Simulation summary

CsUAgSe₃ (Cmcm)
functional: DFT (PBEsol)
cell volume per atom: 29.1 Å^3/atom
expt.: volume 29.85 Å³/atom (153 K, diffraction)

In₂Ga₃As₂Sb₃ (Imm2)
functional: HISS
me*: 0.04 m_e

SnSTe (P21/m)
functional: rVV10
electronic density of states near the Fermi level (within about 0.4 eV): 0.323 states/eV per atom

HfTi₃O₈ (Cm), point defect Vac_O (q = 0) (site 1 of 8), supercell size: 36 atoms
functional: DFT (PBEsol)
remark: doubtful: the moment doesn't fit the electron count, so bands are partly filled on this k-mesh
net spin magnetisation per cell: 0.667 μB
maximum site-projected spin moment: 0.115 μB

ScPdSn (P6̄2c), point defect Sc_Pd (q = 0) (10-fold site), supercell size: 36 atoms
functional: rMS-RPBEl
electronic density of states near the Fermi level (within about 0.4 eV): 0.465 states/eV per atom

TiNbWAl (F-43m), (110) surface, 11.2 Å film
functional: hybrid DFT (HSE06)
remark: doubtful: it includes the strain energy of another functional's geometry
surface energy σ: 2.44 J m-2

MgFeF₄ (C2/c), (001) slab, film thickness 5.3 Å
functional: r²SCAN+rVV10
remark: doubtful: it includes the strain energy of another functional's geometry
surface energy σ: 0.84 J m-2

InGaAl4P6 (P1)
functional: TASK
remark: doubtful
me*: 0.34 m_e

Pt2NiCu5 (R3m), (11-20) surface, 5.3 Å film
functional: DFT (r2SCAN)
electronic density of states near the Fermi level (within about 0.2 eV): 0.488 states/eV per atom
spin polarization around the Fermi energy: -25.33 %
maximum site-projected spin moment: 1.132 μB

Nb2CN (P3m1), (11-20) surface, 4.6 Å film
functional: HISS
remark: doubtful: it includes the strain energy of another functional's geometry
surface energy σ: 2.96 J m-2

Ti₃Pd₅ (P4/mmm), point defect Li_Ti (next to 9 Pd and 5 Ti), 1 out of 12
functional: DFT (r2SCAN)
lattice constant a: 3.246 Å
c-axis lattice parameter: 11.58 Å
average distance from the dopant site to its 14 nearest neighbors: 2.915 Å
lattice volume change on a per-atom basis: -0.628 %

ZrTa2C (Cmmm)
functional: DFT (r2SCAN)
calculated electronic band gap: 0.00 eV

BaPtZn (P6₃/mmc), point defect Cd_Zn, 1 out of 12
functional: SevenNet-0 (machine-learned potential)
energy of substitution: 0.24 eV

NbRhAl2 (P4/mmm), (110) surface, 4.1 Å film
functional: DFT (LDA)
remark: doubtful: it includes the strain energy of another functional's geometry
surface energy σ: 2.03 J m-2

NaAuGe (Imm2), point defect Vac_Au (q = 0), supercell size: 24 atoms
functional: DFT (r2SCAN)
average outward movement of the atoms coordinating the defect site: 0.095 Å
largest host-atom relaxation distance: 0.128 Å

Ru₅GeSi₄ (P4/mmm), (110) slab, film thickness 4.1 Å
functional: DFT (PBEsol)
workfunction: 4.84 eV

Cs4MgP2 (R-3m)
functional: DFT (PBEsol)
compression modulus: 13 GPa

PbO (lead(II) oxide) (P6₃mc), atomically thin sheet, number of layers: 1
functional: DFT (r2SCAN)
remark: doubtful: it includes the strain energy of another functional's geometry
ΔHf: -1.16 eV atom⁻¹

Sr2NiSi3 (Pmm2), neutral Si vacancy (next to 2 Ni and 1 Si), 24-atom cell
functional: DFT (PBEsol)
electronic density of states near the Fermi level (within about 0.4 eV): 0.435 states/eV per atom

Ti₄AlAsN₂ (P6̄m2), point defect Vac_N (q = 0), supercell size: 32 atoms
functional: DFT (r2SCAN)
average outward movement of the atoms coordinating the defect site: 0.055 Å
largest host-atom relaxation distance: 0.068 Å

Ba2MnSi3 (Fmmm)
functional: r²SCAN+rVV10
ΔHf: -0.43 eV atom⁻¹

W₂S₃Te, atomically thin sheet
functional: hybrid DFT (HSE06)
calculated largest Eg near the Fermi energy: 2.105 eV
calculated energy of the lowest unoccupied state relative to the highest occupied state: 2.105 eV

Lu₄PdAuCu₂ (Pm)
functional: PET-OMat-S (machine-learned potential)
Voigt–Reuss–Hill shear modulus: 29.90 GPa
Young's modulus E in the Hill approximation: 80.42 GPa
frequency of the highest optical mode at Γ in the computed cell: 153.0 cm⁻¹
ΔH_mix relative to Lu₂AuCu (Pmc21) and Lu₂PdCu (Pmc21): -0.066 meV per atom
Poisson's ratio νH in the Hill approximation: 0.345
isotropic aggregate VP: 3.360 km/s

Sr₂Pd₂Zn₃ (C2/m), point defect Pd_Zn (q = 0) (4-fold site), 28-atom host supercell, chemical potentials taken from the elemental phases
functional: DFT (PBEsol)
defect formation energy: -0.01 eV

BiCrF6 (R-3), neutral Cr interstitial, 32-atom cell, from the pure elements
functional: DFT (PBEsol)
defect formation energy: 2.86 eV

Mg₂ScZn (P4mm), (110) slab, film thickness 17.8 Å
functional: vdW-DF
workfunction: 2.93 eV

CdAs₂ (cadmium diarsenide) (Pna2₁)
functional: DFT (r2SCAN)
cell volume per atom: 27.5 Å^3/atom

ZrNCl (zirconium nitride chloride), point defect C_N in a sheet, 1 out of 8
functional: optB88-vdW
remark: doubtful
workfunction: 6.73 eV

NbMoSe2Te2 (P-6m2), neutral Nb vacancy, 24-atom cell
functional: DFT (r2SCAN)
electronic density of states near the Fermi level (within about 0.4 eV): 0.496 states/eV per atom

InCoF₆ (R3̄), point defect In_Co (q = 0), supercell size: 32 atoms
functional: PBEsol+DMFT
largest screened d-shell local moment in the paramagnetic phase: 3.814 μB
maximum instantaneous local moment of a d shell: 3.836 μB

Sc₂SiS (Cmcm)
functional: DFT (r2SCAN)
electronic density of states near the Fermi level (within about 0.4 eV): 0.482 states/eV per atom

YScRhPt (P4mm), (110) slab, film thickness 11.7 Å
functional: EV93
remark: doubtful
electronic density of states near the Fermi level (within about 0.2 eV): 0.556 states/eV per atom